We ran r²SCAN on InPd8Te2 (space group C2/m, #12) and found that its K0 is 116 GPa. When Mg3O4Sc (space group Cmmm, #65) is calculated with r²SCAN, the K0 is 156 GPa. We ran r²SCAN on BaCaMg (space group I4/mmm, #139) and found that its K0 is 16 GPa. We ran r²SCAN on Dy2O2Pb (space group I4/mmm, #139) and found that its K0 is 69 GPa. When Cu3Se2TaTe2 (space group Cmm2, #35) is calculated with r2SCAN+rVV10, the K0 is 40 GPa. When CaFe2O4 (space group Cmcm, #63) is calculated with r²SCAN, the K0 is 177 GPa. Experimentally, CaFe2O4 (Pnma) has a bulk modulus of 159 GPa (single crystal, single-crystal X-ray diffraction under pressure). When CuGaSSe (space group Pmm2, #25) is calculated with r²SCAN, the K0 is 78 GPa. When GeSc6Se5 (space group C2/m, #12) is calculated with GGA-PBEsol, the K0 is 87 GPa.